{"compound": "TiGaSi", "space_group": "Cmcm, orthorhombic", "system": "at a pressure of 9 GPa", "method": "r2SCAN", "volume [Å³ per atom]": 14.0}
{"compound": "Mg2SiGeO6", "space_group": "R3", "method": "LDA", "volume [Å³ per atom]": 9.1}
{"compound": "LiBa2AgP2", "space_group": "P-6m2", "method": "PBEsol", "volume [Å³ per atom]": 24.9}
{"compound": "Cs₂K₂ZnBi₂", "space_group": "R3̄m, rhombohedral", "method": "PBEsol", "volume [Å³ per atom]": 47.7}
{"compound": "LaZnAs", "space_group": "P3m1, trigonal", "method": "LDA", "volume [Å³ per atom]": 21.5}
{"compound": "SrSnH₆", "space_group": "Fm3̄m, cubic", "method": "PBEsol", "volume [Å³ per atom]": 18.6}
{"compound": "As₄Se₅", "space_group": "P2₁/m, monoclinic", "system": "at a pressure of 1.5 GPa", "method": "HSE06+D3(BJ)", "volume [Å³ per atom]": 24.2}
{"compound": "Y₆Co₄NiPd", "space_group": "I4/mmm, tetragonal", "system": "uniaxially strained by +2.4% along [100]", "method": "HISS", "volume [Å³ per atom]": 21.3}
{"compound": "barium aluminum niobate (Ba₂AlNbO₆)", "space_group": "Fm3̄m, cubic", "method": "MACE-MPA-0 (machine-learned potential)", "volume [Å³ per atom]": 13.1}
{"compound": "ordered Sc₀.₅Ga₀.₅N", "space_group": "R3̄m, rhombohedral", "system": "uniaxially strained by -1% along [0001]", "method": "PBEsol", "volume [Å³ per atom]": 10.2}
{"compound": "CdSnSSe", "space_group": "R-3m", "method": "HSE03", "volume [Å³ per atom]": 23.9}
{"compound": "In4As2PSb", "space_group": "I-4", "method": "r2SCAN", "volume [Å³ per atom]": 29.3}
{"compound": "MnAu5", "space_group": "Cmmm", "method": "r2SCAN", "volume [Å³ per atom]": 17.2}
{"compound": "ordered Mg₀.₂Zn₀.₈Se₀.₄Te₀.₆", "space_group": "I4̄m2, tetragonal", "system": "uniaxially strained by -1.2% along [001]", "method": "r2SCAN", "volume [Å³ per atom]": 26.8}
{"compound": "orthorhombic silicon diselenide", "method": "LDA", "remark": "doubtful: it relaxed to a cell whose proportions differ from the given one's by over 8%", "volume [Å³ per atom]": 25.9, "measured": "volume 28.28 Å³/atom (diffraction)"}
{"compound": "ordered Si₀.₅Ge₀.₂₅Sn₀.₂₅", "space_group": "P3m1, trigonal", "method": "PBEsol", "volume [Å³ per atom]": 23.9}
{"compound": "ordered HfSnSe₀.₅S₀.₅", "space_group": "P4mm, tetragonal", "method": "PET-OMAD-S (machine-learned potential)", "volume [Å³ per atom]": 20.4}
{"compound": "AuInSTe", "space_group": "Cc", "method": "r2SCAN+SOC", "volume [Å³ per atom]": 29.6}
{"compound": "FrKCl₂", "space_group": "R3̄m, rhombohedral", "method": "r2SCAN+D3(BJ)", "volume [Å³ per atom]": 36.9}
{"compound": "TiRh₂NiB", "space_group": "P4/mmm, tetragonal", "method": "r2SCAN+rVV10", "volume [Å³ per atom]": 12.4}
{"compound": "SiH", "space_group": "R3̄m, rhombohedral", "method": "SevenNet-l3i5+D3(BJ) (machine-learned potential)", "volume [Å³ per atom]": 14.3, "measured": "SiH (P-3m1): volume 17.15 Å³/atom (diffraction)"}
{"compound": "RhPdZnAl", "space_group": "P4mm", "system": "at 6 GPa", "method": "HSE06", "volume [Å³ per atom]": 13.2}
{"compound": "LaPtGa", "space_group": "P63/mmc", "method": "PBEsol", "volume [Å³ per atom]": 21.8}
{"compound": "LiAg5Sb2O8", "space_group": "P-4", "method": "r2SCAN", "volume [Å³ per atom]": 14.7}
{"compound": "Ti₃Mo₂", "space_group": "R3̄m, rhombohedral", "system": "(0001) in-plane biaxial strain of -1%", "method": "HSE06", "volume [Å³ per atom]": 16.0}
{"compound": "Ca2YS3", "space_group": "P-3m1", "system": "+3% uniaxial strain along [0001]", "method": "r2SCAN+D3(BJ)", "volume [Å³ per atom]": 22.1}
{"compound": "Mg₆GeO₈", "space_group": "Fm3̄m, cubic", "system": "at a pressure of 3 GPa", "method": "PET-OMat-S (machine-learned potential)", "volume [Å³ per atom]": 10.0}
{"compound": "titanium dioxide (TiO₂)", "space_group": "Fd3̄m, cubic", "method": "CHGNet 0.3.0 (machine-learned potential)", "volume [Å³ per atom]": 12.6, "measured": "TiO2 (P42/mnm): volume 10.41 Å³/atom (diffraction)"}
{"compound": "KLiZrF6", "space_group": "P312", "method": "r2SCAN+rVV10", "volume [Å³ per atom]": 15.5}
{"compound": "Ti₄MgC₂P", "space_group": "P6̄m2, hexagonal", "method": "HISS", "volume [Å³ per atom]": 13.8}
{"compound": "Na2Li2SrP2", "space_group": "R-3m", "method": "r2SCAN", "volume [Å³ per atom]": 20.8}
{"compound": "PbHfO3", "space_group": "R3m", "system": "-2.25% biaxial strain in the (0001) plane", "method": "HSE06", "volume [Å³ per atom]": 13.8, "measured": "unstrained PbHfO3 (Pbam): volume 13.97 Å³/atom (diffraction)"}